DFT results

Crystal  Space group  Case  Method  Computed Eg [eV]  measured
hexagonal close-packed Ru  -  -  HSE  0.00  band gap 0 eV (a metal, no gap)
LaPtSbO6  P312  -2.4% biaxial strain in the (10-10) plane, other dimensions held  SCAN  3.06  -
LiCu2AgZrSe4  P-42m  +1.5% shear strain between [001] and [100]  HSE  2.45  -
orthorhombic Pb2CdS2Se  Imm2  +2.25% shear strain between [001] and [100]  DD-r2SCANH+SOC  0.89  -
monoclinic ordered Si0.5Ge0.25Sn0.25  P2/m  -  HSE  0.20  -
cubic Se  Pm-3m  -  HISS  0.00  Se (hexagonal, P3121): band gap 1.74 eV (300 K, direct)
orthorhombic TiV2W  Immm  -  SG4  0.00  -
monoclinic MnAu8Cu2  C2/m  +0.75% biaxial strain in the (100) plane  GGA-PBEsol  0.00  -
L12 Ni3Al  -  +0.8% uniaxial strain along [111]  HSE  0.00  unstrained Ni3Al (Cu3Au type, Pm-3m): band gap 0 eV (a metal, no gap)
triclinic Mg4Sn3GeAs8  P1  -  HSE  1.38  -
orthorhombic BaAg2Pd  Cmcm  -1.6% biaxial strain in the (100) plane  GGA-PBEsol  0.00  -
SnGeSb4Se8  -  nanosheet  DFT-LDA  0.00  -
Si6CSn4Ge  P1  -1.5% biaxial strain in the (010) plane  HSE  0.33  -
hexagonal ZrNi6Zn  P-6m2  on the lattice of TiNi6Zn  GGA-PBEsol  0.00  -
cubic Pb7SnTe8  Fm-3m  -  evGW@r2SCAN  0.62  -
orthorhombic Y3AgPd2Si2Ge  Amm2  -  BLYP  0.00  -
tetragonal ordered Zr0.75Ti0.25O2  I-42m  +1.6% biaxial strain in the (001) plane, other dimensions held  GGA-PBEsol  3.31  -
orthorhombic CSe2  Cmce  at 1 GPa  HSEsol  2.64  -
rhombohedral YRu2NiGa4  R-3m  on the lattice of YCo2NiGa4  r2SCAN+rVV10  0.00  -
tetragonal CsAuSe2  P4/mbm  at 1.5 GPa  evGW0@r2SCAN  2.21  -
tetragonal ErTiSi  P4/nmm  +2.4% biaxial strain in the (110) plane, other dimensions held  HSEsol  0.00  -
tetragonal CuN3  I41/amd  -  HSE  1.98  CuN3 (I41/a): band gap 4.17 eV
triclinic B5P2AsSb2  P1  P1 order with 67% unlike pairs  HSE  1.57  -
ZrVFe2Ir2Ga2  P-4m2  -  PBEsol+DMFT  0.00  -